Calculated properties

## Ta2CrAg (space group P4/mmm)
DFT-r2SCAN results
density of states within about 0.2 eV of the Fermi level: 0.806 states/eV per atom
mean Fermi velocity: 3.062 10⁵ m/s
shear modulus (Hill average): 43.60 GPa
Young's modulus (Hill average): 121.4 GPa
elastic constant C11: 296.3 GPa
elastic constant C12: 130.1 GPa

## Ru7Ir (space group Fm-3m, cubic), cell parameters taken from IrNi7
DFT-r2SCAN results
calculated band gap: 0.00 eV

## wurtzite-stannite CZTS, (010) in-plane biaxial strain of +2.4%
DFT-PBEsol results
volume: 20.0 Å³/atom
measured: unstrained Cu2ZnSnS4 (I-4): volume = 20.02 Å³/atom (293 K, diffraction)

## C5H5Br2N (space group Pca21, orthorhombic), under 4.5 GPa
HSE06+D3(BJ) results
calculated band gap: 3.13 eV

## Cd3Se2Te (space group P31m, trigonal)
DFT-HSE06 results
calculated band gap: 1.32 eV

## Sr2OSe (space group P4/nmm, tetragonal)
LAK results
remark: doubtful: it includes the strain energy of another functional's geometry
formation energy: -2.58 eV/atom

## CrZr4N5 (space group R-3m, rhombohedral)
TASK results
density of states within about 0.2 eV of the Fermi level: 0.299 states/eV per atom
spin polarisation near the Fermi level: -5.02 %
largest spin moment on one atom: 2.700 μB

## Sn3S4Te2 (space group P3m1), +2% biaxial strain in the (0001) plane
SCAN+rVV10 results
volume: 26.5 Å³/atom

## IrFe3N (space group Pm-3m, cubic)
DFT-HSE06 results
remark: doubtful: it includes the strain energy of another functional's geometry
formation energy: 0.00 eV/atom

## P4Te3 (space group R-3m, rhombohedral)
DFT-r2SCAN results
volume: 23.4 Å³/atom

## In3Cs (space group I-4m2, tetragonal)
DFT (LDA) results
density of states within about 0.4 eV of the Fermi level: 0.186 states/eV per atom

## C6H10O3 (space group P32)
SCAN+rVV10 results
calculated band gap: 4.94 eV

## Ir13Cr3 (space group Amm2, orthorhombic)
PBEsol+DMFT results
largest lasting moment of a d shell in the paramagnet: 0.889 μB
largest instantaneous moment of a d shell: 2.275 μB
mass enhancement of the quasiparticles: 1.341

## SnFe4Hf3 (space group R-3m, rhombohedral), cell parameters taken from Hf3Fe4Al
DFT-HSE06 results
calculated smallest direct gap: 1.339 eV

## Ni2RhCr (space group F222, orthorhombic), (001) in-plane biaxial strain of -2.4%
LAK results
magnetic moment: 0.21 μB/atom

## AgRbF6 (space group R-3m, rhombohedral)
PET-MAD-S 1.6 (machine-learned potential) results
formation energy: -1.47 eV/atom

## HfSrBaS4 (space group Cmmm, orthorhombic), (001) in-plane biaxial strain of +1%
DFT-r2SCAN results
volume: 27.1 Å³/atom

## IrTiY2Si2 (space group P-4m2, tetragonal)
PET-OMat-S (machine-learned potential) results
formation energy: -0.89 eV/atom

## AlNiCo (space group P3m1, trigonal)
DFT-PBEsol results
volume: 11.8 Å³/atom

## CuAuPtSc (space group Pmmm, orthorhombic), (001) in-plane biaxial strain of +2.25%
DFT-r2SCAN results
lattice constant b: 4.039 Å
density: 12.86 g/cm³
mean distance to the nearest neighbour: 2.829 Å
shortest distance from Cu to its first shell of neighbours: 2.829 Å
longest distance from Cu to its first shell of neighbours: 2.848 Å
strain normal to the (001) plane: -3.175 %

## Nb2TaN3 (space group Immm, orthorhombic), under 6 GPa
DFT (LDA) results
calculated band gap: 0.00 eV

## Pb2SiGe2 (space group Cm), +2% uniaxial strain along [100]
DFT-r2SCAN results
remark: doubtful: the k-mesh, or the interpolation on it, may be too coarse
density of states within about 0.2 eV of the Fermi level: 0.150 states/eV per atom

## MoNaF6 (space group Fm-3m, cubic)
r²SCAN+rVV10 results
magnetic moment: 0.12 μB/atom

## TlInAl2Po4 (space group I422)
DFT-HSE06 results
volume: 33.3 Å³/atom